First-principles data

formula  space group  method  ΔHf [eV per atom]  experiment
NaLa₂O₂(PO₄)  C2, monoclinic  r2SCAN+rVV10  -3.15  -
calcium dihydrogen arsenate  P1̄, triclinic  r²SCAN  -1.56  -
GeB₄O₇  P2₁2₁2, orthorhombic  r2SCAN+rVV10  -2.29  -
SnF₃  Fm3̄m, cubic  r2SCAN+rVV10  -2.58  -
tungsten oxytribromide  C2/m, monoclinic  r2SCAN+rVV10  -1.08  WOBr3 (phase not stated): formation enthalpy = -527 kJ/mol (single crystal)
BaPd2BiSb  P4/nmm  r²SCAN  -0.80  -
LiTaF6  R-3  r²SCAN  -3.48  -
sodium cyanate  R3m, rhombohedral  r²SCAN  -1.05  formation enthalpy = -405 kJ/mol, or -1.05 eV/atom (298.15 K, critically evaluated thermochemical data)
CsNaI₂F₄  C2/c, monoclinic  r2SCAN+rVV10  -1.97  -
RbPb₂Cl₅  I4/mcm, tetragonal  GGA-PBEsol  -1.43  -
CaRh₂As₂  I4/mmm, tetragonal  r²SCAN  -0.84  -
Ba₂BiSb₂  Immm, orthorhombic  GGA-PBEsol  -0.89  -
CsNi₂S₂  I4/mmm, tetragonal  r²SCAN  -0.73  -
Y₃Pt₂Ge₂Sb  Cmcm, orthorhombic  r²SCAN  -1.18  -
Mg₃WN₄  Fmm2, orthorhombic  r2SCAN+rVV10  -0.99  -
Dy₃BiGe₃S₁₂  R3c, rhombohedral  r²SCAN  -1.17  -